| Compound | Symmetry | Case | Theory | Average volume per atom [Å³/atom] | lab value |
|---|---|---|---|---|---|
| delafossite ScCuO2 | R-3m, No. 166 | -1.2% uniaxial strain along [0001] | PET-MAD-S 1.6 (machine-learned potential) | 12.7 | unstrained ScCuO2 (R-3m): volume = 12.75 Å³/atom (diffraction) |
| MgPb2SnTe4 | P2/m, No. 10 | - | r²SCAN+rVV10 | 31.6 | - |
| SrCaOTe | P63mc | - | vdW-DF2 | 29.9 | - |
| ZnIr2Sn2 | C2/m, No. 12 | - | SevenNet-l3i5 (machine-learned potential) | 18.7 | - |
| SiBiTe3 | R-3, No. 148 | - | rVV10 | 34.3 | - |
| NbNi | P2_1/m, No. 11 | - | DFT (LDA) | 13.5 | - |
| LaNiBi | P63/mmc | - | DFT (LDA) | 23.5 | - |
| V2NbFe | Fm-3m, No. 225 | - | revTPSS | 13.2 | - |
| PtCd3 | C2/m, No. 12 | - | DFT (r2SCAN) | 18.8 | - |
| CuNb2Sb3 | P-4m2, No. 115 | -0.75% uniaxial strain along [001] | DFT (r2SCAN) | 19.8 | - |
| tetradymite-type Bi2Te2Se | R-3m, No. 166 | - | HSE06+D3(BJ) | 30.6 | - |
| V4GaGeC2 | P-6m2, No. 187 | - | r²SCAN-L | 11.9 | - |
| CaAgSeCl | R-3m, No. 166 | +3% biaxial strain in the (0001) plane | DFT (LDA) | 22.4 | - |
| CsNaK2I4 | P2/m, No. 10 | - | r²SCAN+rVV10 | 44.4 | - |
| Hg4ZnS5 | I-4m2, No. 119 | +1% uniaxial strain along [100] | Hartree-Fock | 26.6 | - |
| MgCu2O4 | Pmna | - | PET-OMAD-S (machine-learned potential) | 10.4 | - |
| Cr3SnGe2 | P6/mmm | - | optB86b-vdW | 15.8 | - |
| ScAlN2 | R3m, No. 160 | -1% biaxial strain in the (11-20) plane | DFT (r2SCAN) | 12.3 | - |
| scheelite LaNbO4 | - | - | DFT (PBEsol) | 13.8 | LaNbO4 (C2/c): volume = 13.85 Å³/atom (diffraction) |
| HgS | P4_2/mnm, No. 136 | - | vdW-DF3-opt2 | 27.6 | HgS (F-43m): volume = 25.05 Å³/atom (diffraction) |
| TiO2 | Fd-3m | - | CHGNet 0.3.0 (machine-learned potential) | 24.7 | TiO2 (P42/mnm): volume = 10.40 Å³/atom (diffraction) |
| Ag10InSn | C2/m, No. 12 | -1.5% biaxial strain in the (001) plane | hybrid DFT (HSE06) | 18.4 | - |
| In2Ga4AsP3Sb2 | C2, No. 5 | - | hybrid DFT (HSE06) | 25.2 | - |
| NbNiGe | I4/mmm, No. 139 | - | SOGGA11 | 15.0 | - |